First-principles data

Al_6/c-TaN(100) (clean surface, distorted cubic substrate) (putative global minimum, unreacted with the surface) was studied in r2SCAN+rVV10 (remark: this method missed its lab check; a larger cell may hold a lower, longer shape; the slab's magnetism may be an artefact; a soft, vacancy-free slab, unlike the real crystal), where its binding energy per atom against isolated adatoms (positive if bound) equals 0.20 eV, its energy to detach one atom as an isolated adatom equals 0.26 eV, its energy per atom relative to the bulk metal equals 0.15 eV, its binding energy per atom against free atoms (positive if bound) equals 3.58 eV, its energy to split into adsorbed clusters of 4 and 2 atoms equals 0.19 eV and its energy to split into adsorbed clusters of 3 and 3 atoms equals 0.33 eV.
the Σ35 (513)[11-2] symmetric tilt grain boundary in rock-salt TiN was studied in r²SCAN (remark: not checked against measurements), where its work of separation to the crystal's plain, relaxed faces equals 2.87 J/m² and its work of cleaving the perfect crystal on the boundary's planes equals 5.38 J/m².
Within B3LYP-D4/C-PCM, the intermediate in the aqueous cleavage of the Sc-O bond of Sc(OH)F(H2O)-OSc(OH)2(H2O) (a cluster model of Sc2O3) by HF with H3O⁺ (3 further explicit waters, etchant at 1 mol/L, its parts already together, a path on which the metal first binds the new group; at this point: with the bond whole and a new group other than water on the metal) is found to have a Sc-O distance (bond to the leaving group) of 2.136 Å.
An O atom (bonded to 1 In, 1 Ga and 1 Zn; 2.58 Å from the defect) at interstitial H (charge -1; as H on metal; nearest metals Zn at 1.6 Å, In at 2.1 Å, Ga at 2.3 Å, Ga at 2.9 Å and Ga at 3.0 Å) in melt-quenched amorphous InGaZnO4 (quench rate 270 K/ps) was studied in r²SCAN (remark: not checked against measurements; a learned potential made the glass; usually not the lowest form at this charge; without the cell's charged background, about 0.2 eV higher per unit of positive charge; with the core hole its sign may differ), where its initial-state O 1s binding-energy shift (relative to its element's mean in the defect-free film) equals 0.14 eV and its initial-state O 1s binding-energy shift (relative to the same atom without the defect) equals -0.32 eV.
the decomposition of surface-bound NH2 to surface-bound NH and hydrogen adatom on Rh(111) was studied in rev-vdW-DF2 (remark: this method missed its lab check), where its activation barrier from the adsorbed reactant equals 0.91 eV.
The reaction O-SiHCl2* + H2O → O-SiHCl(OH)* + HCl (co-reactant's ligand exchange; following O-H* + SiHCl3 → O-SiHCl2* + HCl; the grafted Si is bonded to one O of the surface) on hydroxylated (101) surface of α-cristobalite SiO2, 4.9 OH nm⁻², all single silanols (1.63 nm² supercell) was studied in r2SCAN+rVV10, where its zero-point correction to the adsorption energy before reaction equals 0.12 eV and its zero-point correction to the reaction energy (from the separated reactants to the separated products) equals -0.02 eV.
The reaction O-H* + MoO2Cl2 → O-MoO2Cl* + HCl at a full inhibitor layer of iodoethane (bound by EtI + H* → C2H5* + HI; 4.5 per nm²) on amorphous Al2O3 with 7.2 OH per 100 Å² of surface (lateral cell area 1.11 nm², under 10 Pa of gas) was studied in transition-state theory on optB88-vdW//r2SCAN+rVV10 (remark: not checked against measurements; a higher saddle may lie on the way; an unconfirmed saddle; one patch of a glass that a learned potential made; the slab has a lower form; with estimated vibrations), where its Arrhenius activation energy of the reaction from the adsorbed state (400 °C) equals 0.50 eV, its log10 of the rate constant of the reaction from the adsorbed state in s⁻¹ (400 °C) equals 9.5, its log10 of the reverse rate constant in s⁻¹ (400 °C) equals 12.5 and its log10 of the reaction probability per collision (400 °C) equals -1.0.
Sn3PdBa [I4mm] (DFT-r2SCAN optimised crystal structure) was studied in GGA-PBEsol, where its product ρλ of resistivity and mean free path (constant mean free path, along a) equals 17.3 ×10⁻¹⁶ Ω m², its product ρλ of resistivity and mean free path (constant mean free path, along c) equals 25.3 ×10⁻¹⁶ Ω m² and its product ρλ of resistivity and mean free path (constant mean free path, from the conductivity's mean over directions) equals 19.3 ×10⁻¹⁶ Ω m².
Within r2SCAN+rVV10 with HSE06 band edges, Ga on In's site in zinc-blende InSb [F-43m] (in the growth that favours it most, with chemical potentials relative to the elements of -0.01 eV for Ga and 0 eV for In) (remark: an unsure finite-size correction; not checked against measurements) is found to have a formation energy with Fermi level at valence band top (charge 0) of 0.10 eV and a formation energy with Fermi level in mid gap of 0.10 eV.
The mean spectrum of 8 random O atoms in amorphous indium-zinc oxide (1:1 In:Zn) (defect-free quenched configuration #3, spectral broadening 1 eV, measured ZnO peak used as the energy calibration standard) was studied in LAK with a full core hole on r2SCAN geometries (remark: not checked against measurements; a learned potential made the glass), where its peak cross-section of the O K-edge absorption (1st of 2 peaks) equals 0.96 Mb and its peak cross-section of the O K-edge absorption (2nd of 2 peaks) equals 0.79 Mb.
Within DD-r2SCAN, an oxygen–silicon divacancy in hafnium(IV) silicate [I41/amd] (ground-state configuration in each charge state) (remark: not checked against measurements) is found to have a transition level above valence band (-2/-3) of 6.87 eV, a pressure coefficient of the transition level's height above the valence band (-2/-3) of 14 meV/GPa and a pressure coefficient of the transition level's depth below the conduction band (-2/-3) of 10 meV/GPa.
Within r2SCAN+rVV10, gaseous InHF2 is found to have a dimerisation energy (per dimer, negative if bound) of -2.23 eV.
Hf0.5Zr0.5O2, tetragonal, S.G. P42/nmc, cation sites 6.25% Y and 6.25% Ta (stress-free, Hf14Zr14Y2Ta2O64 SQS supercell, one configuration) was studied in DFT-LDA (remark: not checked against measurements), where its calculated band gap (counting any defect levels) equals 3.75 eV.
RhZn [Pm-3m] was studied in r²SCAN, where its lattice constant a equals 2.9857 Å. In the lab, RhZn (Pm-3m) shows a = 3.009 Å (X-ray diffraction).
the gas-phase reaction [Nb(NH2)5]2 → 2 Nb(NH2)5 was studied in CCSD(T)//PBE0-D3(BJ) (remark: not checked against measurements), where its dissociation enthalpy at 298 K equals 137.7 kJ/mol.
interfacial Cu in the Rh(111)/Si3N4(0001) coincidence interface (beta polymorph of Si3N4) (one solute atom per 1.56 nm², with Si3N4 strained 2% and 2% to fit a 25:3 surface-cell match at 30° rotation) was studied in r²SCAN (remark: this method missed its lab check; an idealized interface, with no sites tried inside the Si3N4; the host has moments that may be an artifact; may not be fully relaxed), where its Rice-Wang change in the work of separation per solute atom (negative if embrittling) (solute on the Rh fracture surface) equals 0.18 eV and its change in the work of separation per area (solute on the Rh fracture surface) equals 0.02 J/m².
wurtzite Al0.67Sc0.33N carrying Ti on the cation sublattice at 8.33% site occupancy and C on the anion sublattice at 8.33% site occupancy (stress-free, Al28Sc16Ti4C4N44 SQS supercell, one configuration) was studied in HSE (remark: the same calculation in r2SCAN+rVV10 missed its lab check), where its optical permittivity perpendicular to c equals 5.26 and its optical permittivity along c equals 5.59.
The reaction O-H* + AlCl3 → O-AlCl2* + HCl (first ligand exchange) on Si(100)-(2×1), with one OH and one H on each dimer, and every OH on the same side of the row (1.18 nm² cell) was studied in rev-vdW-DF2//r2SCAN+rVV10 (remark: not checked against measurements), where its adsorption energy before reaction (negative if bound) equals -1.91 eV, its reaction energy (from the separated reactants to the separated products) equals -1.03 eV, its reaction energy (from the separated reactants to the adsorbed products, before desorption) equals -1.54 eV and its desorption energy of the gaseous product equals 0.51 eV.
Vacancy-trapped fluorine in iridium [Fm-3m] was studied in PBEsol on rescaled r2SCAN geometries (remark: not checked against measurements), where its log10 of the vacancies per host atom needed to trap half of the F (100 °C) equals -61.3, its log10 of the vacancies per host atom needed to trap half of the F (400 °C) equals -34.7 and its log10 of the vacancies per host atom needed to trap half of the F (800 °C) equals -22.4.
Within rev-vdW-DF2, an adlayer of NiCp on Si-terminated NiSi2(111) (supercell area of 1.15 nm²) (remark: not checked against measurements; lies above a mixture of thinner and denser layers in rev-vdW-DF2) is found to have a mean formation energy per adsorbate (4.3 per nm², against Ni(s), CH4(g) and H2(g)) of 5.60 eV.
Within r²SCAN, an In atom (with a share of the trapped electrons; neighbours O at 2.12, 2.12, 2.32 and 2.50 Å; nearest metal Ga at 2.71 Å; 1.69 Å from the defect) at an O vacancy (charge 0; the missing O was bonded to 3 In and 1 Ga; nearest metals In at 1.7 Å, Ga at 1.7 Å, In at 2.6 Å, In at 2.8 Å and In at 3.5 Å) in amorphous In-Ga-Zn oxide (In:Ga:Zn = 3:1:1) (remark: not checked against measurements; a learned potential made the glass; with the core hole its sign may differ) is found to have an initial-state In 1s binding-energy shift (relative to its element's mean in the defect-free film) of 0.33 eV and an initial-state In 1s binding-energy shift (relative to the same atom without the defect) of 0.24 eV.
vacancy-compensated Sr-doped HfO2 (monoclinic, P21/c) with 3.12% Sr on cation sites and 1.56% vacancies on O sites (stress-free, Hf31SrO63 SQS supercell, one configuration) was studied in r²SCAN (remark: not checked against measurements), where its energy relative to the polar Pca21 phase equals -48.2 meV per formula unit.
An O atom (bonded to 2 Ga and 1 Zn; 3.87 Å from the defect) at interstitial H (charge -1; as a hydroxyl; nearest metals Ga at 2.3 Å, Zn at 2.8 Å, Ga at 3.0 Å, Ga at 3.1 Å and Ga at 3.1 Å) in amorphous gallium-zinc oxide (5:1 Ga:Zn) was studied in HSE06 on r2SCAN geometries (remark: such values missed their lab check; a learned potential made the glass; metals trap two of the electrons, and in HSE06 such forms are almost never as stable as charge +1), where its quadrupole coupling C_Q of ¹⁷O equals 6.00 MHz.
the reaction of the OH⁻ anion with SiH(OH)2–GeH3 (model compound for SiGe) that cleaves the Si–Ge linkage in water (with 3 extra explicit water molecules and 1 M etchant, via an associative route) was studied in ωB97M-V/C-PCM//B3LYP-D4 (remark: this method missed its lab check; the change with temperature is unreliable; ωB97M-V's barriers for Ge and SiGe are far above those from measured etch rates), where its log10 of the Eyring rate per bond in s⁻¹ (80 °C, 1 mol/L of etchant) equals 6.9.